* Rb2LiIrBr6 in P-3m1, under biaxial strain of -1.2% in the (11-20) plane: r2SCAN meta-GGA lowest optical phonon at the zone centre (negative if imaginary) 26.35 cm⁻¹, mean electronic relative permittivity 3.338, long-wavelength refractive index (mean over directions) 1.827
* Ga4N3Sb in Pm: r2SCAN meta-GGA (remark: without LO-TO splitting) highest zone-center phonon 727 cm-1
* CaHfCu4Al2 in P-6m2: r²SCAN+SOC theoretical band gap 0.00 eV
* L10 FePt: DFT-LDA magnetic moment 1.54 μB/atom [measured: net moment 1.7 μB/atom]
* FeRu3Al4 in P4/mmm: DFT (PBEsol) volume 12.8 Å³/atom
* RbCu2AgTeSe in Cm: MACE-MPA-0 (machine-learned potential) bulk modulus 14 GPa
* SrO2 in Cmcm: r2SCAN meta-GGA lowest optical phonon at the zone centre (negative if imaginary) 94.17 cm⁻¹, mean electronic relative permittivity 2.664, long-wavelength refractive index (mean over directions) 1.632
* MgMo2O4 in Fd-3m, at 6 GPa: HSE06 hybrid DFT density of states within about 0.4 eV of the Fermi level 0.324 states/eV per atom